Q: What does r2SCAN+rVV10 give for Cd$_{4}$OS$_{3}$ (No. 31)?
A: The density-of-states mass of the electrons is 0.14 mₑ, the density-of-states mass of the holes is 1.45 mₑ, the electrons' least distance to the next band, among the states near their edge is 1.58 eV, the electron mass in the lightest direction is 0.14 mₑ, the electron mass in the heaviest direction is 0.15 mₑ and the distance from the electrons' edge to the other spin's is 0.00 eV.

Q: What does r2SCAN+rVV10 give for the (102) Sr$_{2}$Ga surface (No. 62)?
A: The surface energy is 0.53 J/m².

Q: What does DFT-r2SCAN give for TmNb2B6 (P6/mmm)?
A: The formation energy is -0.83 eV per atom.

Q: What does DFT-r2SCAN give for the (01-1) BaSi$_{7}$P$_{10}$ surface (No. 1)?
A: The surface energy is 0.79 J/m².

Task: estimate the r2SCAN+rVV10 result for the (121) surface of FeIr4 (I4/m).
Answer: surface energy 2.83 J/m²

Task: estimate the DFT-r2SCAN result for Rh$_{31}$Sb (No. 221).
Answer: formation energy -0.01 eV per atom

Q: What does r2SCAN0 give for Ba$_{7}$PbAl$_{16}$O$_{32}$ (No. 143)?
A: The magnetic moment is 0.00 μB per atom.

Q: What does DFT-HSE06 give for AlSiCN (No. 156) (without spin polarization)?
A: The formation energy is -0.56 eV per atom.

Q: What does DFT-r2SCAN give for the (112) Ni$_{5}$Zn$_{2}$Si surface (No. 139) (without spin polarization)?
A: The surface energy is 2.02 J/m².

Q: What does r2SCAN with independent particles and HSE06's gap, where absorption reaches 1 per μm give for ZnAs (No. 61) (gap: HSE06, wavelength: 589, thickness: 500) (remark: by direct transitions alone, 0.50 eV above the indirect gap)?
A: The photon energy at which absorption reaches 1 per μm is 1.40 eV.

Task: estimate the DFT-r2SCAN result for Ni$_{24}$Ge$_{8}$N (No. 221) (without spin polarization).
Answer: volume 11.0 Å³ per atom

Q: What does DFT-r2SCAN give for the (10-14) KZrS$_{2}$ surface (No. 166)?
A: The work function is 2.69 eV.

Q: What does DFT-HSE06 give for CuMgV$_{2}$O$_{7}$ (No. 13)?
A: The calculated least direct gap is 3.52 eV.

In experiments on UAuSb2 (P4/nmm), the saturation moment per atom is 0.2 μB (1.9 K, spontaneous magnetization).
Task: estimate the r2SCAN+rVV10 result for UAuSb$_{2}$ (No. 129) (remark: the magnetic order is undecided).
Answer: largest atomic moment 2.51 μB, magnetisation 0.32 T and size of the spin polarisation at Fermi level 63 %

Q: What does DFT-HSE06 give for chalcopyrite MgSiAs$_{2}$ (No. 122) (carriers: electrons)?
A: The least vertical distance from the electrons' band to the next, near its edge, in HSE06, up to 5 eV is 0.64 eV.

Task: estimate the DFT-r2SCAN result for Y$_{2}$ZrN$_{3}$ (No. 164).
Answer: magnetic moment 0.00 μB per atom

Task: estimate the r2SCAN+U+rVV10 result for the (100) monoclinic V$_{2}$O$_{3}$ surface.
Answer: surface energy 1.57 J/m²

Q: What does DFT-r2SCAN give for Ba$_{4}$ZnSi$_{3}$ (No. 38)?
A: The density is 4.42 g/cm³, the energy above competing phases is 42 meV/atom, the cohesive energy is 3.39 eV/atom and the states at Fermi level is 0.42 per eV per atom.

Task: estimate the r2SCAN+rVV10 result for InHf$_{4}$S$_{8}$ (No. 166).
Answer: volume 25.4 Å³ per atom

Q: What does r2SCAN+rVV10 give for SbSi$_{4}$Te$_{5}$ (No. 71)?
A: The calculated band gap is 0.00 eV.

Q: What does DFT-r2SCAN give for the (10-14) WNiP$_{2}$ surface (No. 194) (without spin polarization)?
A: The work function is 5.00 eV.

Q: What does DFT-r2SCAN give for the (102) Y$_{2}$AgCd surface (No. 123)?
A: The work function is 3.55 eV.

Q: What does DFT-r2SCAN give for ZnZrN2 (I41/amd)?
A: The formation energy is -1.05 eV per atom.

Task: estimate the r2SCAN+rVV10 result for GaS2 (P-1).
Answer: magnetic moment 0.00 μB per atom